## LaTlS2 in R-3m
r2SCAN results
volume: 29.3 Å3/atom

## B6NP5 in Pmm2, (001) in-plane biaxial strain of +1.5%
r2SCAN results
volume: 10.9 Å3/atom

## BaAgP in P6_3/mmc
PBEsol results
volume: 25.0 Å3/atom
lab value: volume 25.76 Å³/atom (diffraction)

## DyRu2BP in Cmcm
PBEsol results
volume: 14.6 Å3/atom

## C3H6N10Se3 in P1, at 2 GPa
rVV10 results
volume: 11.0 Å3/atom

## IrCo2NiGa4 in R-3m
HSE12s results
remark: doubtful
volume: 13.1 Å3/atom

## HfTi2Se6 in C2/m, (001) in-plane biaxial strain of -1.6%
PBEsol results
volume: 22.6 Å3/atom

## Sr2CaRuO6 in I4/m
MACE-MPA-0 (machine-learned potential) results
volume: 14.1 Å3/atom

## Ta3Ir3Ge2Si in P-62m
PET-OMat-S (machine-learned potential) results
volume: 15.5 Å3/atom

## ZnInPO in Pmc21, -2.25% uniaxial strain along [100]
CHGNet 0.3.0 (machine-learned potential) results
remark: doubtful: it relaxed to a cell whose proportions differ from the given one's by over 8%
volume: 18.5 Å3/atom

## Zr3RuZn2 in P4/mmm
r2SCAN results
volume: 18.0 Å3/atom

## niobium dioxide in Pbca
HSE06 results
volume: 10.6 Å3/atom
lab value: NbO2 (I41/a): volume 11.69 Å³/atom (diffraction)